First-principles data

DFT (PBEsol) run on InAlN2 (P3m1), -0.75% uniaxial strain along [0001] finished: lattice constant a = 3.311 Å, lattice constant c = 5.401 Å, density = 5.500 g/cm³, mean distance to the nearest neighbour = 1.949 Å, shortest distance from In to its first shell of neighbours = 2.088 Å, longest distance from In to its first shell of neighbours = 2.165 Å
revPBE run on NiFe (Pm-3m) finished: net moment = 1.82 μB/atom; vs observed: Fe0.5Ni0.5 (alloy, Fm-3m): saturation moment per atom = 1.56 μB (single crystal, 300 K, disordered, volume magnetization)
RPBE run on HfPtSi2 (Pmn21), ε_biax = +3% in the (100) plane finished: density of states within about 0.2 eV of the Fermi level = 0.276 states/eV per atom
DFT (PBEsol) run on Cu8O2SeS (F-43m) finished: volume = 16.3 Å³/atom
DFT (PBEsol) run on CuF2, sheet, on the lattice of AgF2 (remark: doubtful) finished: work function = 7.16 eV
rev-vdW-DF2 run on PdSeS (P21/c), ε_biax = -0.5% in the (001) plane finished: volume = 20.0 Å³/atom
DFT (PBEsol) run on Ti2N2S (Cmc21) finished: energy of formation = -1.30 eV/atom
DFT-LDA run on Zr5TiN6 (C2/m), [001] axis strained uniaxially by +4.5% finished: density of states within about 0.4 eV of the Fermi level = 0.349 states/eV per atom, energy relative to the unstrained cell = 25.55 meV/atom, uniaxial stress, positive in tension = 16.20 GPa
rev-vdW-DF2 run on VBiCl (P3m1) finished: calculated band gap = 0.00 eV
DFT (r2SCAN) run on SiGe (P3m1) finished: volume = 21.3 Å³/atom
MACE-MPA-0 (machine-learned potential) run on NbIrAl2 (I-4m2) finished: lowest optical phonon at the zone centre (negative if imaginary) = 103.6 cm⁻¹
DFT (PBE) run on Rb2SrCaBr6 (P21/c) finished: mean electron mass = 0.36 m_e
MACE-MPA-0 (machine-learned potential) run on PbAl2ZrO6 (P4/mmm) finished: lowest optical phonon at the zone centre (negative if imaginary) = -226.0 cm⁻¹
DFT (PBEsol) run on rock-salt SnTe (Fm-3m) finished: lattice constant a = 6.289 Å, density = 6.577 g/cm³, mean distance to the nearest neighbour = 3.145 Å; vs observed: a = 6.32 Å (room-temperature powder XRD), density = 6.45 g/cm³ (298 K)
DFT-LDA run on CoNi4Si10 (I4/m), shear strain of +3% between the [001] and [100] directions finished: density of states within about 0.4 eV of the Fermi level = 0.227 states/eV per atom, energy relative to the unstrained cell = 4.166 meV/atom, shear stress = 3.435 GPa
DFT (PBE) run on ScGaN2 (C2/m), ε_biax = +2% in the (001) plane finished: lattice constant a = 10.52 Å, lattice constant b = 3.178 Å, lattice constant c = 5.323 Å, density = 5.410 g/cm³, mean distance to the nearest neighbour = 2.145 Å, shortest distance from Sc to its first shell of neighbours = 2.145 Å